| Compound | Symmetry | System | Method | Enthalpy of formation [eV per atom] | lab value |
|---|---|---|---|---|---|
| Ba1 Ru2 Sb2 | I4/mmm | - | DFT-r2SCAN | -0.53 | - |
| Ge1 Ni9 Ti2 | R-3m | - | DFT-r2SCAN | -0.34 | - |
| calcium hydroxybromide | P3m1 | - | rev-vdW-DF2 | -2.06 | - |
| F4 Li1 O2 Re1 | P-42_1m | - | r²SCAN+rVV10 | -2.45 | - |
| As3 Cs1 K2 Zn3 | P-6m2 | - | HSEsol | -0.53 | - |
| Ba1 Bi2 Ga1 Rb1 | Cmc2_1 | - | DFT-r2SCAN | -0.65 | - |
| MgP2 | P21/c | - | DFT-r2SCAN | -0.45 | - |
| LiInP2O7 | P21 | - | DFT-HSE06 | -2.28 | - |
| lithium hexafluoroantimonate(V) | P4_2/m | - | DFT-PBE | -2.49 | - |
| Ca2 N5 P1 W1 | Cc | - | DFT-r2SCAN | -1.02 | - |
| Be1 Li1 N1 | I-4 | - | DFT-r2SCAN | -0.87 | - |
| Co1 Ge2 Ir1 | P2_1/m | nonmagnetic calculation | DFT-r2SCAN | -0.19 | - |
| Mn1 O4 V1 | Imma | - | DFT-r2SCAN | -2.34 | - |
| sodium metaborate | Fd-3m | - | DFT-PBE | -1.96 | NaBO2 (R-3c): formation enthalpy = -977 kJ/mol (298 K) |
| Ga1 La1 Ni1 | P2_1/c | - | DFT-r2SCAN | -0.61 | - |
| CaLaCd2 | Fm-3m | - | DFT-r2SCAN | -0.42 | - |
| Lu6MnBi2 | P-62m | - | DFT-r2SCAN | -0.47 | - |
| Ba1 Na2 O4 | C2/m | - | DFT-r2SCAN | -1.55 | - |
| Cs3 Cu1 O3 | P-1 | nonmagnetic calculation | DFT-r2SCAN | -1.15 | - |
| Ag1 Bi1 Se3 Sn1 | P3m1 | - | HSEsol | -0.33 | - |
| potassium fluoride | Cmmm | nonmagnetic calculation | r²SCAN+rVV10 | -2.93 | KF (Fm-3m): formation enthalpy = -567.3 kJ/mol, or -2.94 eV/atom (298 K) |
| Hf1 S3 Tl2 | C2/m | - | DFT-r2SCAN | -1.13 | - |
| Cr3P | I-4 | no spin | DFT-PBE | -0.35 | Cr3P (I-4): formation enthalpy = -0.4774 eV/atom (powder, 298.15 K, Knudsen effusion and DSC) |
| Cu1 Pt2 Zn1 | P4/mmm | - | DFT-r2SCAN | -0.41 | - |
| anhydrous zinc sulfate | P3_121 | nonmagnetic calculation | DFT-r2SCAN | -1.56 | ZnSO4 (orthorhombic, Pnma): formation enthalpy = -980 kJ/mol |
| Cl7 Co1 K1 Ta1 | P4_2/mmc | - | r²SCAN+rVV10 | -1.55 | - |
| As1 Ca1 Yb1 | I4/mmm | - | r²SCAN+rVV10 | -1.09 | - |
| Cr1 F6 Li1 Mo1 | C2/c | - | DFT-PBE | -2.36 | - |
| Cu1 Ge4 K1 Na2 | Pmmn | - | DFT-PBE | -0.17 | - |
| Cu1 Ni2 O3 | C2/c | - | r²SCAN+U | -1.06 | - |
| Cs2(ClO4)2·H2O | P1 | - | r²SCAN+rVV10 | -0.84 | - |
| monoclinic silver(I) carbonate | - | - | PBE+D3 | -0.73 | formation enthalpy = -0.8743 eV/atom (298 K) |